r2SCAN+rVV10 predicts that SrSc2O4 (Cmcm) has an effective mass of electrons of 0.78 m0. a hydrogen-like model (on r2SCAN's band mass) gives the point defect Cuᵢ in 3C-SiC (remark: a hydrogen-like estimate) a position of the defect's donor level below E_CBM of 0.04 eV and a min(E_T − E_V, E_C − E_T) for the deepest defect level of 0.04 eV. hybrid DFT (HSE06) gives CrY₆Ge₂S₁₄ (P1) a calculated band gap E_g of 1.7 eV. DFT (r2SCAN) predicts that a (110)-oriented half-Heusler BiPdLa surface has a surface energy σ of 1.0 J/m². DFT (r2SCAN) gives BiInO4 (I41md) a net spin moment of 0.0 μB/atom. an optimally tuned hybrid (PBE-based) gives Ag2BeSiSe4 (I-4) a tuned short-range exact-exchange admixture of 33.3 % and a WF spread Ω for the orbital used to tune the hybrid of 2.36 Å². BEEF-vdW predicts that NiCu3 (Pm-3m) has a V/N of 12 Å³ per atom. Experiment gives MnCuO2 (C2/m) an ordered moment of 3.03 μB (for Mn, 4 K, neutron powder diffraction). r2SCAN+rVV10 predicts that MnCuO₂ (C2/m) has a highest magnetic moment on any atom of 3.25 μ_B, a saturation magnetization of 0.00 T and an energy change from FM to the most stable non-FM ordering of -52 meV per magnetic atom.